We ran PET-MAD, Reuss's bound at 300 K, on a structure that the potential relaxed and DFT didn't on Ni3P [I-4] and found that its bulk modulus is 184 GPa. In experiments on it, the bulk modulus is 195 GPa (schreibersite, 298 K, isothermal, third-order Birch-Murnaghan fit, powder and single-crystal data, synchrotron XRD compression).

When perovskite YTiO3 [Pnma] is calculated with B3LYP, the C33 is 289 GPa, the C44 is 54.9 GPa and the C66 is 82.0 GPa.

We ran MS2 on fluorite-type strontium difluoride and found that its heat of formation is -3.9 eV/atom. Experimentally, SrF2 (Fm-3m) has a formation enthalpy of -1217 kJ/mol (298.15 K).

When Ba2 O8 V2 Zn1 [P21/c] is calculated with HSEsol, the atomic volume is 15 Å3/atom. Measurements on it find a volume of 15.12 Å³/atom (diffraction).